Computed values

Compound & Symmetry & System & Functional & Remark & Result & expt. \\
\hline
tetragonal CsCoO2 & I-42d, tetragonal & - & a study of an altermagnet's splitting in HSE06 (with r2SCAN+rVV10's k-mesh correction) & from a coarse k-mesh & mean altermagnetic spin-splitting energy calculated with the HSE06 hybrid functional 0.013 eV & - \\
Cs2FeO3 & C2/c & double counting: following, kelvin: 600 & PBEsol+DMFT at 600 K & - & magnetic-ion share of the DOS at whichever edge of that gap has the smaller share 39 % & - \\
orthorhombic Sm3Ir2Pt2Al4 & Immm, orthorhombic & - & GGA-PBE & - & formation energy from the elements -0.98 eV per atom & - \\
(SO2)(Cl2)2 & Fdd2 & - & r2SCAN+D4 & - & formation energy from the elements -0.52 eV per atom & - \\
Ba7O2H7Cl3 & R3m & gap: HSE06, wavelength: 589, thickness: 500 & r2SCAN+rVV10 with independent particles and HSE06's gap, at long wavelengths & - & long-wavelength refractive index (IPA) 1.89; zero-frequency birefringence at the independent-particle level 0.013 & - \\
monoclinic sulfuric acid & C2/c, monoclinic & - & r²SCAN & - & theoretical density 2.09 g/cm^3; energy above the convex hull of competing phases -32 meV atom⁻¹ & - \\
cubic perovskite rubidium germanium iodide & - & - & HSEsol & - & mean atomic volume 39.6 A^3/atom & volume 43.07 Å³/atom (diffraction) \\
K2ZnSiTe4 & C222 & - & HSE & - & calculated band gap 1.12 eV & - \\
GdIr3B2 & P6/mmm & - & r²SCAN & - & rigidity modulus 139 GPa; Young's modulus 354 GPa & - \\
orthorhombic BaAg2SnS4 & I222, orthorhombic & - & r²SCAN & - & net magnetic moment μ 0.00 μB per atom & - \\
Tl2PbSnS4 & P21 & - & r2SCAN+rVV10 & - & B_0 32 GPa & - \\
orthorhombic Mn3CrS4 & I222, orthorhombic & - & r2SCAN+rVV10 & - & maximum local moment m_max 4.13 μ_B; magnetic polarization J 0.00 T; energy gain of the FM state over the most stable alternative spin configuration -194 meV per magnetic atom & - \\